Computed values

Formula & Space group & System & Functional & Average volume per atom [Å^3/atom] & experiment \\
\hline
nine-layer rhombohedral BaRuO3 & - & - & GGA-PBEsol & 13.4 & volume = 13.78 Å³/atom (diffraction) \\
Ca2 N3 Ta1 & C2/c, No. 15 & - & PET-OMat-S+D3(BJ) (machine-learned potential) & 15.2 & - \\
NbMoRuNi & P-1 & - & SevenNet-l3i5 (machine-learned potential) & 14.7 & - \\
F6 K2 Ti1 & Fm-3m, No. 225 & - & r²SCAN & 15.5 & F6 K2 Ti1 (P-3m1): volume = 14.63 Å³/atom (diffraction) \\
Al1 Mo1 V2 & P42/mmc, No. 131 & - & PET-OMAD-S (machine-learned potential) & 13.9 & - \\
F6 Pd1 Ru1 & R-3, No. 148 & +0.5% equibiaxial strain in (0001) & SevenNet-0 (machine-learned potential) & 14.3 & - \\
RhScAl2S6 & R-3 & - & HSE & 18.5 & - \\
Cs1 Ge1 I1 O6 & P312, No. 149 & - & mBEEF & 16.9 & - \\